ordered InP<sub>0.25</sub>Sb<sub>0.75</sub> [R3m, no. 160] (-1.5% (0001) biaxial strain) was studied in HSE06, where its atomic volume equals 31.9 Å^3/atom.
Cs<sub>2</sub>AsOF<sub>5</sub> [I4mm, no. 107] was studied in r²SCAN+D3(BJ)-ATM, where its enthalpy of formation equals -2.58 eV/atom.
Within r2SCAN, ordered MgTe<sub>0.75</sub>Se<sub>0.25</sub> [Pm-3m, no. 221] (remark: doubtful) is found to have a direction-averaged optical dielectric constant of 7.073 and an isotropically averaged refractive index n(λ → ∞) of 2.659.
Within SCAN+rVV10, TiMoPtCu [Pmmm, no. 47] is found to have an atomic volume of 14.1 Å^3/atom.
Nb<sub>4</sub>Mn [I4/m, no. 87] ((001) biaxial strain, ε<sub>∥</sub> = +3%, ε<sub>⊥</sub> = 0) was studied in AM05, where its electronic DOS in a window of about ±0.2 eV centered on the Fermi energy equals 0.981 states/eV per atom.
Au<sub>2</sub>CdSiTe<sub>4</sub> [I-4, no. 82] was studied in r2SCAN, where its ρ<sub>calc</sub> equals 7.027 g/cm3, its mean NN distance equals 2.641 Å, its lattice parameter along the a axis equals 6.290 Å, its lattice constant c equals 12.48 Å and its ⟨d<sub>NN</sub>⟩ (Cd site, 4-fold coordination) equals 2.829 Å.
ordered Cd<sub>0.2</sub>Zn<sub>0.8</sub>Se [R3m, no. 160] ((0001) biaxial strain, ε<sub>∥</sub> = -2.25%, ε<sub>⊥</sub> = 0) was studied in PBEsol, where its theoretical direct band gap equals 0.858 eV. Experiment gives Cd0.2Zn0.8Se (alloy, zincblende, F-43m) a band gap of 2.37 eV (film, 300 K, spectroscopic ellipsometry).
PtN2O2 [R-3m] (at 2 GPa) was studied in r²SCAN+D3(BJ), where its atomic volume equals 12.7 Å^3/atom.
Within PBEsol, BeZnS2 [P-4m2] is found to have a lowest zone-center optical phonon frequency (negative if imaginary) of 144.2 cm-1, a direction-averaged optical dielectric constant of 5.749, an isotropically averaged refractive index n(λ → ∞) of 2.398 and a Δn (n<sub>e</sub> − n<sub>o</sub>) of 0.026.
Within SevenNet-l3i5 (machine-learned potential), ordered Mg<sub>0.8</sub>Zn<sub>0.2</sub>S<sub>0.8</sub>Te<sub>0.2</sub> [I-4, no. 82] is found to have a Hill-averaged shear modulus G<sub>H</sub> of 18.83 GPa, a Hill Young's modulus E<sub>H</sub> of 50.34 GPa, a C<sub>11</sub> of 72.77 GPa, a C<sub>12</sub> of 38.34 GPa, a C<sub>13</sub> of 43.65 GPa and a C<sub>33</sub> of 66.58 GPa.
Bi<sub>2</sub>O<sub>2</sub>Te [I4/mmm, no. 139] was studied in PET-OMAD-S (machine-learned potential), where its atomic volume equals 19.8 Å^3/atom.
LaOsSi<sub>3</sub> [I4mm, no. 107] ((001) biaxial strain, ε<sub>∥</sub> = -3%, ε<sub>⊥</sub> = 0) was studied in WC, where its electronic DOS in a window of about ±0.2 eV centered on the Fermi energy equals 0.367 states/eV per atom.